Computed values

| Compound | Space group | Theory | Result | measured |
|---|---|---|---|---|
| AsAu2Cs | Cmcm | HSE06 | calculated least direct gap 1.67 eV | - |
| PBr4Cl5 | P1 | r2SCAN+rVV10 | volume 30.6 Å³ per atom | - |
| CuHg4Ni | P4/mmm | r2SCAN | density 12.86 g/cm³; energy above competing phases 88 meV/atom; cohesive energy 1.65 eV/atom; states at Fermi level 0.32 per eV per atom | - |
| Bi2O2ICl | P4mm | r2SCAN+rVV10 | volume 21.6 Å³ per atom | - |
| pyrargyrite (silver thioantimonite) | - | DD-r2SCANH with spin-orbit coupling | calculated band gap 1.57 eV | optical gap = 1.93 eV (pyrargite, single crystal, 300 K, absorption edge) |
| Na2S3 (sodium trisulfide) | Cmcm | r2SCAN+rVV10 | volume 26.0 Å³ per atom | - |
| Pb2P2Se6 (lead hexaselenohypodiphosphate) | P-31c | r2SCAN+rVV10 | density 5.52 g/cm³; energy above competing phases 63 meV/atom; cohesive energy 3.30 eV/atom | Pb2P2Se6 (monoclinic, P21/c): density = 6.13 g/cm³ (X-ray) |
| AuLaO2 | R-3m | HSE06 | calculated least direct gap 3.83 eV | - |
| BaK2O7Ta2 | I4mm | r2SCAN | calculated band gap 2.32 eV | - |
| C8H8S3 | P1 | r2SCAN+D4 | volume 12.2 Å³ per atom | - |
| Rb2ZrF6 (rubidium hexafluorozirconate) | P-3m1 | r2SCAN+rVV10 | formation energy -3.71 eV per atom | - |
| CsF2Li | Pnma | r2SCAN | volume 17.9 Å³ per atom | CsF2Li (C2/c): volume = 17.88 Å³/atom (diffraction) |